TiZr2O3 [P-62m] by r2SCAN → atomic volume 12.2 Å3/atom
FeBe2B2 [C2/m] by r2SCAN → atomic volume 7.6 Å3/atom
FeMn2Se4 [Fd-3m] by r2SCAN → atomic volume 21.2 Å3/atom
KCaBi [Pnma] by r2SCAN → atomic volume 37.9 Å3/atom
Ni3Li4F12 [R-3] by r2SCAN+U → atomic volume 9.9 Å3/atom
Fe2Bi2Sr3O9 [C2/m] by r2SCAN+U → atomic volume 15.0 Å3/atom
PbSnSeS [Pmc21] by r2SCAN+rVV10 → atomic volume 26.8 Å3/atom
Na4Si2As2O3 [P321] by r2SCAN → atomic volume 18.4 Å3/atom
ZnK2PH [I4mm] by r2SCAN → atomic volume 29.8 Å3/atom
sulvanite-type TaCu3Te4 by r2SCAN+rVV10 → atomic volume 25.7 Å3/atom
Cu7Na2S6 [P3m1] by r2SCAN → atomic volume 16.9 Å3/atom
Cr3KSe2S3 [C2/m] by r2SCAN → atomic volume 20.5 Å3/atom
YBO3 [P6322] by r2SCAN → atomic volume 12.0 Å3/atom [experiment: YBO3 (Cmcm): volume = 10.89 Å³/atom (diffraction)]
Nb3Si [I-4] by PBE → atomic volume 17.1 Å3/atom [experiment: Nb3Si (Pm-3m): volume = 18.79 Å³/atom (diffraction)]
full-Heusler TiRu2Si by r2SCAN+rVV10 → atomic volume 13.2 Å3/atom
AgErTe2 [P3m1] by optB86b-vdW → atomic volume 30.9 Å3/atom
MoEu2O4S2 [I-42m] by r2SCAN → atomic volume 19.8 Å3/atom
ordered Cs0.2K0.8Br [Pmma] by r2SCAN → atomic volume 45.6 Å3/atom
cubic Pt3Zr by r2SCAN → atomic volume 16.3 Å3/atom [experiment: volume = 15.88 Å³/atom (diffraction)]
Cs2SBr6 [Fm-3m] by r2SCAN+rVV10 → atomic volume 32.9 Å3/atom
NaOH [P213] by r2SCAN → atomic volume 10.1 Å3/atom [experiment: NaOH (P21/m): volume = 10.98 Å³/atom (diffraction)]
Mn3S4 [C2/m] by r2SCAN → atomic volume 18.1 Å3/atom
anti-Ruddlesden-Popper Ca4P2O by r2SCANh → atomic volume 21.6 Å3/atom
Ni3CaO6 [C2/m] by r2SCAN+U → atomic volume 11.4 Å3/atom